Computed values

Crystal & Symmetry & Case & Functional & Remark & Result & experimental value \\
\hline
Sc₂GaAl₃N₆ & P4mm & substitutional titanium on the scandium site (site 1 of 2), 1 out of 8 & PET-OMat-S (machine-learned potential) & - & substitution energy 0.23 eV & - \\
CoO₈Cl₂ & R-3 & 2D slab, 2-layer & rVV10 & - & electron affinity 6.56 eV & - \\
BiTeSe4 & P-1 & sheet, 3 layers & HSEsol & - & vacuum work function 6.12 eV & - \\
KNaZnSe₂ & - & (001)-oriented film, film thickness ~8 Å, plane indexed on the ordered lattice, Te replacing the outermost Se atoms & HISS & - & calculated energy band gap 3.07 eV & - \\
BaIrIn2 & R3m & (11-20) surface, 7.0 Å film & PBEsol & - & calculated energy band gap 0.00 eV & - \\
HfSi₂ & C2/c & substitutional nickel on the hafnium site, 1 out of 10 & PBEsol & - & a 3.629 Å; cell length b 14.37 Å; c 3.618 Å; average distance from the dopant site to its 10 nearest neighbors 2.711 Å; relative change in mean atomic volume -0.888 % & - \\
ordered Si₀.₅Sn₀.₅ & I2₁3 & (110) face, H-passivated thin film, t = 10.1 Å & LDA & - & VBM depth below vacuum 4.62 eV & - \\
CaGa₂SiN₄ & I-42m & (100) face, 9.8 Å thick & PBEsol & - & specific surface energy 2.21 J/m^2 & - \\
NbRu₅Al₄ & P4/mmm & (110) face, 8.6 Å thick & MGGAC & - & DOS near E_F (about ±0.2 eV) 0.705 states/eV per atom & - \\
ordered Sc₀.₄Ga₀.₂Al₀.₄N & R-3m & substitutional tin on the gallium site, 1 out of 4 & AM05 & doubtful: it includes the strain energy of another functional's geometry & substitution energy 2.13 eV & - \\
Ru₄Ir & R-3m & neutral iridium vacancy, 35 atoms per supercell & PBEsol & - & DOS near E_F (about ±0.4 eV) 1.039 states/eV per atom & - \\
NiPSe₃ & C2/m & substitutional silicon on the phosphorus site, 1 out of 6 & PBEsol+DMFT & not the ground state & long-time d-shell moment in the paramagnet (maximum over sites) 1.656 Bohr magnetons; instantaneous d-shell moment (maximum over sites) 1.787 Bohr magnetons & - \\
α-CsReO₄ & I4₁/amd & (001) face, 14.7 Å thick & PBEsol & - & specific surface energy 0.12 J/m^2 & - \\
Pt₇SnSb₂ & I4/mmm & (100) face, 5.9 Å thick & rev-vdW-DF2 & - & vacuum work function 4.80 eV & - \\
CuIrS₂ & C2/m & (100) face, 11.7 Å thick & PBEsol & - & calculated smallest direct gap 0.400 eV & - \\
Hf₂ZrRhAu₂Al₃ & Amm2 & - & PBEsol & without LO-TO splitting & highest-frequency Γ mode without LO–TO splitting 361 1/cm & - \\
SrMg₂Ag & Cmcm & - & PBEsol & - & lowest Γ-point phonon frequency excluding acoustic modes (imaginary reported as negative) 60.65 1/cm & - \\
AgBO₂ & I-42d & (110) face, 11.5 Å thick & PBEsol & - & specific surface energy 0.43 J/m^2 & - \\
PbClBr & Pnma & (110) face, 3.9 Å thick & HSEsol & - & calculated energy band gap 4.11 eV & - \\
SrScHfPt₂ & I-4m2 & (100) face, 6.8 Å thick & r2SCAN & - & specific surface energy 1.37 J/m^2 & - \\
SrPd₂Si₂ & I4/mmm & (100) face, 6.4 Å thick & HSE06 & doubtful: it includes the strain energy of another functional's geometry & specific surface energy 1.00 J/m^2 & - \\
HfTe & P-6m2 & (11-20) face, 11.1 Å thick & WC+SOC & - & DOS near E_F (about ±0.2 eV) 0.488 states/eV per atom & - \\
ordered Cs₂Rb₀.₅K₀.₂₅Na₀.₂₅As & Imm2 & - & PET-OMAD-S (machine-learned potential) & - & aggregate shear-wave velocity V_S 1.304 km s⁻¹; Debye temperature derived from elastic moduli 124.0 K & - \\
LaNiCuSi₂ & I-4m2 & (100) face, 8.2 Å thick & rev-vdW-DF2 & - & vacuum work function 4.08 eV & - \\
ilmenite-type CaSnO₃ & - & (11-20) face, 5.5 Å thick & MACE-MPA-0 (machine-learned potential) & - & specific surface energy 1.07 J/m^2 & - \\
IrB₃ & P6₃/mmc & (11-20) face, 4.4 Å thick & r2SCAN & - & vacuum work function 5.32 eV & - \\
Al₈N₇P & Cm & substitutional silicon on the nitrogen site (site 1 of 7), 1 out of 14 & r2SCAN & - & net μ_spin per cell 1 Bohr magnetons; highest spin magnetic moment among all atomic sites 0.203 Bohr magnetons & - \\
Cu & R-3m & - & PBEsol & - & calculated energy band gap 0.00 eV & Cu (Fm-3m): band gap 0 eV (a metal, no gap) \\
Ba₂Se₃ & Cmc2₁ & (010) face, 13.2 Å thick & HSE12 & - & VBM depth below vacuum 4.80 eV & - \\
ZrTeS₄ & C2/m & 2D slab, 1 ML & PET-MAD-S 1.6+D3(BJ) (machine-learned potential) & - & cleavage energy 0.31 J/m^2 & - \\
BeCu2Br4 & I-42m & S substituting for Br, 1 in 20 & SevenNet-0+D3(BJ) (machine-learned potential) & - & substitution energy 0.57 eV & - \\
Hf₄O & Fdd2 & (110) face, 14.9 Å thick & HISS & doubtful: it includes the strain energy of another functional's geometry & specific surface energy 2.38 J/m^2 & - \\